crystal, symmetry, experimental value, functional, remark, result
Mo5As2P4, "R3m, #160", -, DFT (r2SCAN), -, E_form -0.5 eV/atom
Lu14AgBi16InO48, P1, -, r²SCANh, -, computed E_g^SOC 1.83 eV; D_calc 9.19 g/cm^3; E_compound − E_competing phases 59 meV/atom
Hf9PdZn3Pb, "Amm2, #38", -, r²SCAN+rVV10, -, mean surface energy of the equilibrium morphology 0.68 J/m²; area fraction of the dominant facet family in the Wulff shape 78 %; equilibrium morphology flatness 6.53; elongation of the Wulff polyhedron 1.01; sphericity of the Wulff shape 0.54; energy of formation of a 5 nm nanocrystal -0.058 eV/atom
Y16In15AlO48, P-1, -, hybrid DFT (HSE06), -, E_form -2.7 eV/atom
KMn2F5, "Cmmm, #65", -, r²SCAN+U, -, D_calc 3.49 g/cm^3; E_compound − E_competing phases 35 meV/atom
CaLaAsTe, P4/mmm, -, r²SCAN+rVV10, -, E_form -1.8 eV/atom
Rb2MgO2, "Ibam, #72", -, r²SCAN+rVV10, -, net spin moment 0.0 Bohr magnetons per atom
AuScW2N4, P63/mmc, -, DFT (r2SCAN), -, E_form -0.8 eV/atom
Si15C17, P-42m, -, hybrid DFT (HSE06), -, computed direct gap E_g^dir 2.20 eV
YZnAsO, R-3m, YZnAsO (P4/nmm): band gap 1.9 eV (optical), hybrid DFT (HSE06), -, computed electronic band gap 1.5 eV
PbMgTeO6, "P321, #150", -, DFT (r2SCAN), -, volume per atom 12 Å³/atom
InAl3Sb4, Pmn21, -, hybrid DFT (HSE06), -, computed electronic band gap 1.4 eV
ZnBeGe2N4(211) slab, "I-4, #82", -, DFT (r2SCAN), may be polar, surface energy 2.4 J/m²
InNb2CS2, R-3m, -, DFT (r2SCAN), -, volume per atom 18 Å³/atom
Na2NiPt2Si3, "P3m1, #156", -, r²SCAN+rVV10, -, net spin moment 0.0 Bohr magnetons per atom
V2Fe3Co4Pd9(001) slab, "P4/mmm, #123", -, DFT (r2SCAN), -, surface energy 1.6 J/m²
ordered Cd0.5Zn0.5Se(100) slab, "P-4m2, #115", -, "HSE06, as a correction to r²SCAN+rVV10", -, HSE06 ionization potential 6.18 eV; depth of the HSE06 conduction band edge below the vacuum level at the most stable surface 4.26 eV
Y2Sc2C3, I213, -, r²SCAN+rVV10, -, D_calc 4.55 g/cm^3; E_compound − E_competing phases 70 meV/atom; cohesive energy of the solid 6.24 eV/atom
Ag2Al2O5(100) slab, "C2/m, #12", -, DFT (r2SCAN), -, surface energy 0.3 J/m²
Zr4InN, "P2/m, #10", -, DFT (r2SCAN), -, formation energy E_f of the most favorable swap defect between two different elements 0.93 eV
Cd4Zn4S7, "F-43m, #216", -, G0W0 with spin-orbit coupling, -, computed electronic band gap 2.3 eV
Tl5Ir3O14, "R-3m, #166", -, DFT (r2SCAN), -, net spin moment 0.0 Bohr magnetons per atom
DyAl3C3, "P-6m2, #187", -, r²SCAN+rVV10, 4f moments left out, net spin moment 0.0 Bohr magnetons per atom
KCuZrTeSe2, Pnma, -, DFT (r2SCAN), -, D_calc 4.94 g/cm^3; E_compound − E_competing phases 8 meV/atom; cohesive energy of the solid 4.16 eV/atom